With GGA-PBEsol, we obtain for Na2ScSbS4 (P2/m) a mean clamped-ion dielectric constant of 8.045 and a n_∞ (orientational average) of 2.836.

Experimentally, Li2O (Fm-3m) has an electronic permittivity of 2.68 (infrared reflectivity) and a refractive index of 1.644 (cubic, at 589 nm, 298 K). With GGA-PBEsol, we obtain for Li2O (Fm-3m) a mean clamped-ion dielectric constant of 2.956, a n_∞ (orientational average) of 1.719 and an optical birefringence (extraordinary minus ordinary) of 0.000.